formula  symmetry  case  functional  remark  result  expt.
ordered InP0.6As0.4 (100) surface  No. 119  8.4 Å slab  PBEsol  -  calculated lowest direct bandgap 1.048 eV  InP0.6As0.4 (alloy, F-43m): band gap = 0.93 eV (film, 4 K, photoluminescence)
AlCu3  No. 59  neutral vacancy on the Al sublattice (V_Al), Al-rich environment, 32 atoms per supercell  LDA  doubtful: it includes the strain energy of another functional's geometry  ΔEf 2.40 eV  -
BeZn2S2Te  Imm2  neutral Te-on-S antisite (next to 4 Zn), 30-atom cell, from the pure elements  PET-MAD-S 1.6+D3(BJ) (machine-learned potential)  -  ΔEf 1.31 eV  -
zinc blende hafnium carbide (110) surface  -  3.6 Å slab  PBE  -  E_surf 1.91 J/m2  HfC (phase not stated): mean surface energy = 2.13 J/m² (1723 K, multiphase equilibrium)
PtCoGeSi (010) surface  No. 26  6.0 Å slab  r2SCAN+rVV10  doubtful: it includes the strain energy of another functional's geometry  E_surf 2.19 J/m2  -
ordered ZrGe0.5Si1.5 (001) surface  No. 12  7.4 Å slab  PBE  -  calculated bandgap 0.00 eV  -
zinc blende Si0.5Ge0.5 (110) surface  -  15.8 Å slab, dangling bonds saturated with H  PBE  -  excess energy per unit surface area vs. the bulk and free H2 molecules 0.224 J/m2  -
Au3Ag2Sr  No. 65  -  PBEsol  doubtful: it includes the strain energy of another functional's geometry  ΔH_mix relative to SrAg5 (P6/mmm) and SrAu5 (P6/mmm) -41.94 meV/atom  -
MoNbN2  No. 44  S substitutional on N (S_N) (next to 4 Mo and 2 Nb), S doping level: 25%  r²SCAN  -  density of states within about 0.4 eV of the Fermi energy 0.235 states/eV per atom  -
NiAs-type CrSb  P63/mmc  (11-20) surface, 3.9 Å film  PBEsol  -  magnetic moment 1.50 μB/atom  -
silver subfluoride (Ag2F)  No. 164  (11-20)-oriented surface, 5.9 Å slab  r²SCAN  -  electron work function 4.62 eV  -
RhZr2 (101) surface  No. 140  10.5 Å slab  PBEsol  -  electron work function 3.83 eV  -
monoclinic CoGe  C2/m  (110) surface, 10.6 Å film  BLYP  -  density of states within about 0.2 eV of the Fermi energy 0.762 states/eV per atom  -
Ge2InSbTe5  P3m1  -  rVV10  -  density of states within about 0.4 eV of the Fermi energy 0.348 states/eV per atom  -
KO3Cl phase II  -  Sr substitutional on K (Sr_K), 1 in every 7 substituted  r²SCAN  doubtful: it includes the strain energy of another functional's geometry  substitution energy E_sub 0.60 eV  -
pyrite palladium diselenide  -  Au substitutional on Pd (Au_Pd), 1 in every 8 substituted  PBEsol  -  substitution energy E_sub 1.06 eV  -
cubic boron arsenide (110) surface  No. 216  15.2 Å slab  r²SCAN  -  IP 5.28 eV  -
Al3As2Sb  No. 8  neutral antisite Sb on the Al sublattice (Sb_Al) (next to 3 As and 1 Sb), 30-atom supercell, elemental reference states  BLYP  doubtful: it includes the strain energy of another functional's geometry  ΔEf 2.93 eV  -
β-tin Si  I41/amd  neutral H interstitial, 32-atom cell  r²SCAN  -  density of states within about 0.4 eV of the Fermi energy 0.356 states/eV per atom  -
ZrSi2  Cmcm  Ga substituting for Si (next to 4 Si and 4 Zr), under +1.2% of biaxial strain in the (001) plane, 1 in 20  r²SCAN  -  density of states within about 0.4 eV of the Fermi energy 0.202 states/eV per atom  -
PbSnOF2  Pmmn  (100) surface, 11.9 Å film  PBE+D3  -  electron affinity 3.35 eV  -
Co6Ru (100) surface  No. 12  3.9 Å slab  SevenNet-0 (machine-learned potential)  -  E_surf 2.66 J/m2  -
SnGeBi4Te8  C2/m  -  r2SCAN+rVV10  -  calculated bandgap 0.72 eV  -
TiO2(B)  C2/m  (100) surface, 11.5 Å film  HSE06  -  IP 8.57 eV  TiO2 (phase not stated): ionisation energy = 7.3 eV